Calculated properties

compound, space group, case, theory, remark, mean atomic volume [Å³/atom], expt.
Al5RhLa, P4/mmm, -, PBEsol, -, 19.0, -
AuLa2Sb, P4/mmm, -, PET-OMat-S (machine-learned potential), -, 29.0, -
SnHgAg2STe3, Cm, -, TM, -, 29.7, -
Zr3LaN4, Pm-3m, -, PBEsol, -, 13.3, -
Al3AgTi2, Cmmm, +1.5% equibiaxial strain in (010), TM, -, 16.1, -
AlInN2, P3m1, -1% equibiaxial strain in (11-20), PET-MAD-S 1.6 (machine-learned potential), -, 12.7, -
zinc-blende GeC, F-43m, -, r2SCAN, -, 11.9, -
Sn3ZrS7Se, R3m, -, PET-OMat-S (machine-learned potential), -, 24.8, -
YMg6Sc, P4/mmm, -, LDA, -, 22.7, -
Pd5Ge, R32, -, r2SCAN+SOC, -, 14.8, -
Ti2Se, P4/nmm, -, LDA, doubtful: it relaxed to a cell whose proportions differ from the given one's by over 8%, 16.5, Ti2Se (Pnnm): volume 16.46 Å³/atom (diffraction)
zircon-type lutetium orthovanadate, I41/amd, under uniaxial strain of -1% in the [110] direction, PET-MAD-S 1.6 (machine-learned potential), -, 12.7, "unstrained LuVO4 (I41/amd): volume 12.80 Å³/atom (298 K, diffraction)"
AgPt3, C2/m, -, HSE06, -, 15.6, AgPt3 (Pm-3m): volume 14.83 Å³/atom (diffraction)
Pd3Se2, R32, -, r2SCAN, -, 18.9, -
SbSeCl, C2/m, +1% equibiaxial strain in (100), PET-MAD-S 1.6+D3(BJ) (machine-learned potential), -, 27.6, -
Sc2HfC2, Immm, -, MACE-MPA-0 (machine-learned potential), -, 15.4, -
TaPtCu4, F-43m, -, r2SCAN, -, 12.8, -
Al3InN2P2, P3m1, -, HISS, -, 16.2, -
A15 Mo3Al, Pm-3n, -, r2SCAN, -, 15.1, -
BiSbTe5, Cm, -3% uniaxial strain along [010], PET-MAD-S 1.6+D3(BJ) (machine-learned potential), -, 37.1, -
Hg2SnSiAs4, I-4, -, LDA, -, 25.4, -
CuNiSc, Imma, -, r2SCAN, -, 14.0, -
2H-SiGe, -, -, AM05, -, 21.7, -
CaS3 (calcium trisulfide), Aea2, -, PBEsol, -, 21.3, -